Within PBEsol, yttrium scandium germanide (YScGe₄) in P2/c is found to have a volume of 20.2 Å3/atom.

titanium manganese telluride (TiMnTe₈) in P422 was studied in PBEsol, where its volume equals 27.6 Å3/atom.

intermetallic Nb₆Mo₅Pt in Immm was studied in r2SCAN, where its volume equals 16.6 Å3/atom.

Ag₂SbF₈ in C2/m was studied in PBEsol, where its volume equals 15.5 Å3/atom.

intermetallic Rh₄Pt₅ in I4/mmm was studied in PET-MAD-S 1.6 (machine-learned potential), where its volume equals 14.6 Å3/atom.

Within r2SCAN, thallium copper hafnium selenide (Tl₂Cu₂HfSe₄) in C2/m is found to have a volume of 23.5 Å3/atom.

Ti₃Zr₂C₂N₃ in C2/m was studied in r2SCAN, where its volume equals 10.9 Å3/atom.

Within r2SCAN, silver cadmium gallium telluride (AgCdGaTe₃) in Cm is found to have a volume of 32.3 Å3/atom.

ordered BaTe₀.₅Se₀.₅ in P4/mmm was studied in PET-OMAD-S (machine-learned potential), where its volume equals 33.5 Å3/atom.

MgCd₃Ir₄Rh₄Al₄ in P-43m was studied in PET-OMat-S (machine-learned potential), where its volume equals 15.1 Å3/atom.

L12 Ni3Fe in Pm-3m was studied in PBEsol, where its volume equals 10.6 Å3/atom. In experiments on it, the volume is 11.14 Å³/atom (diffraction).

intermetallic Pt₃Cu₄ in R3m was studied in r2SCAN, where its volume equals 13.4 Å3/atom.

cadmium telluride in C2 was studied in bond-order (force field), where its volume equals 30.3 Å3/atom. In the lab, CdTe (F-43m) shows a volume of 34.01 Å³/atom (diffraction).

Within PET-OMat-S (machine-learned potential), BaPd2Au in R-3m is found to have a volume of 25.5 Å3/atom.

Within PBEsol, potassium rhenium hydride (K₃ReH₆) in Fm-3m is found to have a volume of 15.0 Å3/atom.

ordered PtGe₀.₅Si₀.₅ in Pmc2₁ was studied in MACE-MPA-0 (machine-learned potential), where its volume equals 16.0 Å3/atom.